Simulation summary

zincblende CdS (F-43m), uniaxial [111] strain of +2.4% by DFT (r2SCAN) → volume 25.6 Å³ per atom [lab value: unstrained CdS (F-43m): volume 24.81 Å³/atom (diffraction)]
ordered BaS₀.₂₅Se₀.₇₅ (Cmmm), ε_biax = -1.2% in the (100) plane by DFT (r2SCAN) → energy relative to the unstrained cell 2.529 meV/atom, mean in-plane stress, positive in tension -0.958 GPa
BiAlCl₆ (P312) by mTASK (remark: doubtful) → hole mass (harmonic mean over directions) 3.374 m_e
Ag₂O (P4₂/mnm) by DFT-PBEsol → energy of formation 0.06 eV per atom [lab value: Ag2O (cubic, Pn-3m): formation enthalpy -31 kJ/mol (298 K)]
cubic ReO₃ by SOGGA → lowest optical phonon at the zone centre (negative if imaginary) 366.4 cm⁻¹
GaTa₂C (R-3m) by DFT (r2SCAN) → density of states within about 0.2 eV of the Fermi level 0.459 states/eV per atom, mean Fermi velocity 5.238 10⁵ m/s, Drude plasma energy (mean over directions) 5.341 eV, Drude plasma energy (in the basal plane) 5.441 eV, Drude plasma energy (along c) 5.137 eV, resistivity times mean free path, ρλ (mean over directions) 11.02 10⁻¹⁶ Ω m²
Na2HgS2 (I4/mmm) by DFT (r2SCAN) → mean electron mass 0.38 electron masses
NiCoLiGe (F-43m) by DFT (r2SCAN) → calculated band gap 0.00 eV
LaAgMg3In2 (P-4m2) by DFT-PBEsol → bulk modulus 52 GPa
ordered Cd₀.₄Zn₀.₆S (Imm2) by DFT (r2SCAN) → volume 21.7 Å³ per atom
Al₄Ga₃ZnSr₂ (P-4m2) by PET-OMAD-S (machine-learned potential) → shear modulus (Hill average) 23.76 GPa, Young's modulus (Hill average) 62.15 GPa, elastic constant C11 82.82 GPa, elastic constant C12 36.68 GPa, elastic constant C13 35.91 GPa, elastic constant C33 104.5 GPa
Al₂Ga₅SbAs₆ (R3m), uniaxially strained by +3% along [11-20], zero transverse strain by DFT-PBEsol → lowest optical phonon at the zone centre (negative if imaginary) 31.37 cm⁻¹
Al6PAs2Sb3 (P3m1), +1.5% biaxial strain in the (0001) plane by PET-OMat-S (machine-learned potential) → mean lattice thermal conductivity at 300 K 18.31 W/(m K), lattice thermal conductivity across the c axis at 300 K 21.75 W/(m K), lattice thermal conductivity along the c axis at 300 K 11.43 W/(m K), mean lattice thermal conductivity at 300 K with a single isotope of each element 18.50 W/(m K)
PtSnTiSe₆ (P3m1), ε_biax = +1.2% in the (0001) plane by r²SCAN+D3(BJ) → volume 23.5 Å³ per atom
FeLa₂NaO₆ (R-3) by MACE-MPA-0 (machine-learned potential) → volume 12.9 Å³ per atom
Co₂Pd₃Mg (P-3m1) by PBEsol+SOC → calculated band gap 0.00 eV
BiPtBaO₆ (P312), uniaxial [11-20] strain of +1% by MACE-MPA-0 (machine-learned potential) → volume 17.3 Å³ per atom
MgHg4STe4 (I-4m2), at 6 GPa by DFT-PBEsol (remark: doubtful: the gap is so narrow that the bands may be crossed or inverted) → calculated smallest direct gap 0.027 eV
In₆AsPS₄ (C2/m) by PET-MAD-S 1.6 (machine-learned potential) → volume 22.1 Å³ per atom
InGa5As6 (P3m1) by DFT-PBEsol → shear modulus (Hill average) 37.84 GPa, Young's modulus (Hill average) 94.99 GPa, elastic constant C11 120.6 GPa, elastic constant C12 40.33 GPa, elastic constant C13 31.96 GPa, elastic constant C33 131.7 GPa
CdLiKO₂ (P3m1) by HSEsol → calculated band gap 2.60 eV
Ga₂ScYO₄Se₂ (I4mm) by DFT-PBEsol → hole mass (harmonic mean over directions) 0.693 m_e, shear modulus (Hill average) 49.98 GPa, Young's modulus (Hill average) 130.2 GPa, highest zone-centre vibration of the computed cell 633.7 cm⁻¹, energy of mixing from YGaO2Se and ScGaO2Se in the P4mm structure 0.445 meV/atom, Poisson's ratio (Hill average) 0.303
tetragonal InTlTe₂ (I4/mcm), at 6 GPa by DFT (r2SCAN) (remark: without LO-TO splitting) → top optical phonon 205 cm⁻¹
Ba2HfSe4 (I4/mmm), +1% biaxial strain in the (001) plane by hybrid DFT (HSE06) → calculated band gap 1.16 eV